Simulation summary

ordered K<sub>1.5</sub>Rb<sub>0.5</sub>AuP (space group Pm); DSH; calculated band gap: 2.11 eV
GaIn<sub>2</sub>Cd<sub>3</sub>P<sub>3</sub>Se<sub>3</sub> (space group Cm), +0.8% biaxial strain in the (010) plane; HSE06 (remark: without LO-TO splitting); highest zone-center phonon: 344 cm⁻¹
BaSrSbI (space group R3m); HSE06; formation energy: -1.59 eV per atom
iron rhodium cobalt silicide (FeRhCoSi) (space group F-43m), -1% uniaxial strain along [001]; LDA; density of states within about 0.2 eV of the Fermi level: 1.512 states/eV per atom; mean Fermi velocity: 1.880 10⁵ m/s; spin polarisation near the Fermi level: -68.87 %; largest spin moment on one atom: 2.729 μB
antiperovskite Mn3PtN (space group Pm-3m); rVV10 (remark: not the ground state); formation energy: -0.29 eV per atom
Zn2SiS4 (space group Fd-3m); PBEsol; bulk modulus: 95 GPa
B3 beryllium selenide, +3% biaxial strain in the (001) plane; DD-r2SCANH; calculated smallest direct gap: 5.485 eV; vs measured: unstrained BeSe (zincblende, F-43m): smallest direct gap = 5.5 eV (direct gap at zone centre)
yttrium zirconium fluoride (YZrF<sub>6</sub>) (space group Fm-3m), +1.5% uniaxial strain along [110], other dimensions held; PET-OMAD-S (machine-learned potential); energy relative to the unstrained cell: 1.603 meV/atom; uniaxial stress, positive in tension: 1.743 GPa
manganese(II) carbodiimide (MnCN<sub>2</sub>) (space group R-3m); r2SCAN; volume: 11.4 Å³ per atom
lithium thallium bromide (LiTlBr<sub>2</sub>) (space group Cmcm); HSE06; formation energy: -1.34 eV per atom
lithium magnesium platinum antimonide (LiMgPtSb) (space group F-43m); PBEsol (remark: without LO-TO splitting); highest zone-center phonon: 323 cm⁻¹
cadmium zinc indium oxide (CdZn<sub>2</sub>In<sub>2</sub>O<sub>6</sub>) (space group R3m), +3% biaxial strain in the (11-20) plane, other dimensions held; SevenNet-0 (machine-learned potential); lowest optical phonon at the zone centre (negative if imaginary): 44.54 cm⁻¹
ordered Sn<sub>0.25</sub>Si<sub>0.75</sub> (space group Pmmn), -0.75% biaxial strain in the (010) plane; r2SCAN; lowest optical phonon at the zone centre (negative if imaginary): 74.78 cm⁻¹
Ca<sub>3</sub>SeC<sub>3</sub> (space group P-6m2); rev-vdW-DF2; hole mass (harmonic mean over directions): 0.634 m_e
intermetallic MgScZr (space group P3m1); HSE12; density of states within about 0.2 eV of the Fermi level: 0.620 states/eV per atom; shear modulus (Hill average): 39.33 GPa; Young's modulus (Hill average): 96.76 GPa; elastic constant C11: 123.1 GPa; elastic constant C12: 41.65 GPa; elastic constant C13: 15.33 GPa
trilithium arsenide (Li<sub>3</sub>As) (space group Fm-3m); AM05; lowest optical phonon at the zone centre (negative if imaginary): 206.8 cm⁻¹
Cu3Au-type Ir<sub>3</sub>Nb; r2SCAN; volume: 14.8 Å³ per atom; vs measured: volume = 14.72 Å³/atom (diffraction)
tantalum vanadium nitride (TaV<sub>2</sub>N) (space group C2/m); LDA; density of states within about 0.2 eV of the Fermi level: 0.626 states/eV per atom; mean Fermi velocity: 3.039 10⁵ m/s
ordered SnS<sub>1.5</sub>Te<sub>0.5</sub> (space group C2/m); LDA; formation energy: -0.35 eV per atom
intermetallic Ca<sub>2</sub>PdAu (space group Fm-3m), -1% biaxial strain in the (110) plane; r2SCAN; volume: 22.3 Å³ per atom
SnSi7 (space group R3), +3% biaxial strain in the (0001) plane; optPBE-vdW; volume: 21.1 Å³ per atom
intermetallic Zr<sub>4</sub>TiZn (space group P4/mmm); PET-OMat-S (machine-learned potential); shear modulus (Hill average): 30.99 GPa; Young's modulus (Hill average): 83.30 GPa; elastic constant C11: 124.2 GPa; elastic constant C12: 59.79 GPa; elastic constant C13: 80.32 GPa; elastic constant C33: 111.7 GPa
intermetallic PdSn<sub>2</sub> (space group Pnnm); optB88-vdW; formation energy: -0.33 eV per atom; vs measured: PdSn2 (I41/acd): formation enthalpy = -150 kJ/mol (at 300 K, by direct drop calorimetry)
intermetallic LaYGaZn (space group F-43m); PET-OMAD-S (machine-learned potential) (remark: without LO-TO splitting); highest zone-center phonon: 142 cm⁻¹
intermetallic CuPdAg<sub>4</sub> (space group Pmmm); HSE06; volume: 16.3 Å³ per atom
intermetallic Ti<sub>2</sub>VBi (space group P4/mmm); r2SCAN; lattice constant a: 3.453 Å; lattice constant c: 5.950 Å; density: 8.324 g/cm³; mean distance to the nearest neighbour: 2.782 Å; mean distance from Ti to its 14 nearest neighbours: 3.047 Å
L12 Pt<sub>3</sub>Mn, +1% biaxial strain in the (111) plane; r2SCAN; magnetic moment: 1.16 μB per atom; vs measured: unstrained Pt3Mn (Cu3Au type, Pm-3m): saturation moment per atom = 1.03 μB (77 K)
GaIn4AsN4 (space group Cm); r2SCAN+SOC; density of states within about 0.4 eV of the Fermi level: 0.074 states/eV per atom
strontium hafnium telluride (Sr<sub>2</sub>HfTe<sub>4</sub>) (space group Pbam); PET-OMat-S (machine-learned potential); formation energy: -1.27 eV per atom
sodium monosilicide (NaSi) (space group P3m1); HSE06+D3(BJ); calculated band gap: 0.00 eV
Ge3S5Se (space group Cm), +2% biaxial strain in the (001) plane; r2SCAN+rVV10; lowest optical phonon at the zone centre (negative if imaginary): 76.28 cm⁻¹
intermetallic CaMg<sub>2</sub>Bi<sub>2</sub> (space group P-3m1), +1.5% biaxial strain in the (0001) plane; PET-OMAD-S (machine-learned potential); mean lattice thermal conductivity at 300 K: 3.263 W/(m K); lattice thermal conductivity across the c axis at 300 K: 3.308 W/(m K); lattice thermal conductivity along the c axis at 300 K: 3.173 W/(m K); mean lattice thermal conductivity at 300 K with a single isotope of each element: 3.277 W/(m K); vs measured: unstrained CaMg2Bi2 (P-3m1): thermal conductivity = 2.9 W/(m K) (polycrystal, 302 K, less the electrons' part)